NaIn2GaI4 (P2/m) by SCAN -> calculated smallest direct gap 1.704 eV
K2Li2SeTe (P4mm, no. 99) by DD-r2SCANH -> calculated smallest direct gap 4.267 eV
Na2ThAs2 (P-3m1, no. 164) by TPSS -> calculated smallest direct gap 1.567 eV
CdHg2In3Sb3O3 (Cm, no. 8) by HSE06 -> calculated smallest direct gap 0.792 eV
CsLiSeO4 (F-43m, no. 216) by DSH -> calculated smallest direct gap 9.188 eV
Ge3Si2C (I-4m2, no. 119), (001) biaxial strain, ε_∥ = +1%, ε_⊥ = 0 by LAK (remark: doubtful: the gap is so narrow that the bands may be crossed or inverted) -> calculated smallest direct gap 0.115 eV
bismuth sulfochloride (BiSCl) (P6_3mc, no. 186) by HSE06@PBE -> calculated smallest direct gap 2.284 eV [experiment: BiSCl (Pnma): band gap = 1.9 eV (powder)]
CaCdBr2 (R-3m, no. 166) by GGA-PBEsol -> calculated smallest direct gap 2.068 eV